Calculated properties

Rb3Bi4O12 in Im-3m was studied in r2SCAN, where its bulk elastic modulus equals 95 GPa.

triclinic NiFe$_3$P$_{10}$Se$_2$ in P$\bar{1}$, no. 2 was studied in PBEsol, where its volume equals 14.6 A^3/atom.

tetragonal MnLi$_2$F$_4$ in P4$_1$22, no. 91 was studied in r2SCAN+U, with HSE06's ε∞, where its highest phonon frequency at Γ with the non-analytical term correction equals 588 cm-1 and its polar coupling factor 1/ε(∞) − 1/ε(0) equals 0.340.

monoclinic aluminum perrhenate in C2/c, no. 15 was studied in r2SCANh, where its volume equals 18.1 A^3/atom.

Within r2SCAN, Zn2Mn2GeO8 in C2/m is found to have a bulk elastic modulus of 167 GPa.

Within Boltzmann equation in the hybrid HSE06, orthorhombic lanthanum chromite (temperature: 600) (remark: without scattering by spins) is found to have a direction-averaged lattice thermal conductivity κ$_{lat}$ at 600 K from the HSE06 phonon BTE of 3.47 W m-1 K-1, a lowest directional lattice thermal conductivity at 600 K from the Boltzmann transport equation with HSE06 of 3.17 W m-1 K-1 and a κ$_L$,max/κ$_L$,min at 600 K (HSE06, BTE) of 1.17.

Within r2SCAN with the gap of HSE06, with independent particles, BaGeN2 in Cmce is found to have a thin-film extinction coefficient (k) at λ = 193 nm of 1.34 and a film refractive index at 193 nm of 2.54.

orthorhombic IrRu$_7$O$_{16}$ in Immm, no. 71 was studied in r2SCAN+DMFT at 600 K, where its relative change in resistivity for a tenfold reduction in the assumed scattering rate equals 71 %.

ZrSnO3 in R-3 (gap: HSE06, wavelength: 193, period: 100, width: 30, height: 150) was studied in r2SCAN with the gap of HSE06, with independent particles, where its film refractive index at 193 nm equals 2.18 and its thin-film extinction coefficient (k) at λ = 193 nm equals 1.13.

Co3AlO6 in R3 was studied in r2SCAN, where its high-frequency dielectric constant ε$_∞$ (r2SCAN) equals 8.86.

Within Boltzmann equation in r2SCAN+rVV10, Rb8In27Sb19 in P-4 is found to have a proportion of κ$_{lat}$ due to interband phonon tunnelling at 300 K (r2SCAN with vdW interactions) of 26 %, a lattice thermal conductivity anisotropy ratio κ$_{max}$/κ$_{min}$ at 300 K (BTE, r2SCAN) of 1.03, a minimum principal component of κ$_{ph}$(300 K) from the BTE at the r²SCAN level of 0.68 W m-1 K-1, a r2SCAN+vdW average phonon linewidth-to-frequency ratio at 300 K of 2.9 % and an average κ$_L$ at 300 K (BTE, r2SCAN) of 0.69 W m-1 K-1.

Within HSE06, tetragonal AlAuLi$_2$As$_2$ in I$\bar{4}$2d, no. 122 is found to have a net magnetization of 0.00 μB/atom.

tetragonal KTeO$_3$ in I4, no. 79 (gap: G0W0) was studied in G₀W₀@r2SCAN, where its calculated E$_g$^dir (G0W0, no excitonic effects) equals 2.99 eV.

Ga2Te5 in C2/m was studied in HSE06, where its calculated direct gap E$_g$^dir equals 1.22 eV. In the lab, Ga2Te5 (I4/m) shows a smallest direct gap of 1.36 eV (film, optical absorption corrected for scattering).

Within r2SCAN+rVV10, trigonal Zn$_4$GeTe$_5$ in P3m1, no. 156 (temperature: 300) is found to have a largest principal value of the r2SCAN BTE lattice thermal conductivity tensor at 300 K of 5.03 W m-1 K-1, an isotropic average of the lattice thermal conductivity tensor at 300 K without isotopic disorder (phonon Boltzmann equation, r2SCAN meta-GGA) of 4.28 W m-1 K-1, a four-phonon scattering fraction for heat-carrying modes at 300 K from the Boltzmann transport equation with r2SCAN of 12.6 %, a phonon MFP at 50% of cumulative κ$_L$ at 300 K from the Boltzmann transport equation with r2SCAN of 47.9 nm, a lattice thermal conductivity κ$_a$ at 300 K from r2SCAN BTE calculations of 5.03 W m-1 K-1 and a κ$_{lat}$,b (300 K, BTE, r2SCAN) of 5.03 W m-1 K-1.

the hexagonal WBeN$_2$ (10$\bar{1}$1) surface in P6$_3$mc, no. 186 was studied in r2SCAN (remark: may be polar), where its γ$_{surf}$ equals 2.72 J m-2.